First-principles data

S$_2$O$_3$Cl$_4$ [P3] by rev-vdW-DF2 => mean atomic volume 25.4 Å³ per atom
IrMo$_2$Te$_4$I$_3$ [P312] by r2SCAN+D4 => mean atomic volume 30.0 Å³ per atom
CeIr$_4$Be$_4$ [P4$_2$/nmc] by r²SCAN => mean atomic volume 13.2 Å³ per atom
NiCrSe2 [R3m] by r²SCAN => mean atomic volume 18.3 Å³ per atom
HgPt$_2$O$_4$ [I4$_1$/a], no spin by r2SCAN+D4 => mean atomic volume 12.5 Å³ per atom
CsInBr2 [Amm2] by r2SCAN+rVV10 => mean atomic volume 35.7 Å³ per atom
CaTa$_2$O$_6$ [R32] by r²SCAN => mean atomic volume 13.1 Å³ per atom; vs experimental value: CaTa2O6 (Pnma): volume 12.41 Å³/atom (diffraction)
CsBF$_4$ [F-43m] by GGA-PBE => mean atomic volume 20.4 Å³ per atom; vs experimental value: CsBF4 (Pnma): volume 18.14 Å³/atom (diffraction)
calcite-type CrBO$_3$ by HSE => mean atomic volume 8.6 Å³ per atom; vs experimental value: volume 8.59 Å³/atom (diffraction)
YFeO3 [P63/mmc] by r2SCAN+U => mean atomic volume 12.6 Å³ per atom; vs experimental value: YFeO3 (Pnma): volume 11.19 Å³/atom (diffraction)
MgNi2H3 [I4/mmm] by GGA-PBE => mean atomic volume 8.0 Å³ per atom
MgTi$_2$O$_4$ [Fd-3m] by r²SCAN => mean atomic volume 10.9 Å³ per atom
Fe2O3 [P3m1] by r2SCAN+U => mean atomic volume 11.1 Å³ per atom; vs experimental value: Fe2O3 (R-3c): volume 10.09 Å³/atom (diffraction)
Ba(OH)2·H2O [Pm] by r²SCAN => mean atomic volume 10.5 Å³ per atom
FeAl$_2$O$_4$ [I4$_1$/amd] by r2SCAN+rVV10 => mean atomic volume 9.6 Å³ per atom; vs experimental value: FeAl2O4 (Fd-3m): volume 9.69 Å³/atom (diffraction)
LiC$_3$I [P-1] by r2SCAN+rVV10 => mean atomic volume 17.1 Å³ per atom
WReF$_8$ [P4/mmm] by HSE => mean atomic volume 13.4 Å³ per atom
MoTcCl7 [P21/c] by r2SCAN+U+rVV10 => mean atomic volume 24.0 Å³ per atom
CsSn$_2$I$_5$ [P4/mmm] by r2SCAN+rVV10 => mean atomic volume 42.7 Å³ per atom
AgF$_5$Mn [C2/c] by r2SCAN+U => mean atomic volume 14.2 Å³ per atom
Tl$_2$HgTe$_2$ [P2$_1$/c] by r2SCAN+rVV10 => mean atomic volume 35.4 Å³ per atom
KNiAlF$_6$ [Imma] by r2SCAN+rVV10 => mean atomic volume 13.3 Å³ per atom
NaMgSb [P4/nmm] by rev-vdW-DF2 => mean atomic volume 27.3 Å³ per atom; vs experimental value: volume 27.57 Å³/atom (diffraction)
Tl3CuTe2 [Pmn21] by r2SCAN+rVV10 => mean atomic volume 30.7 Å³ per atom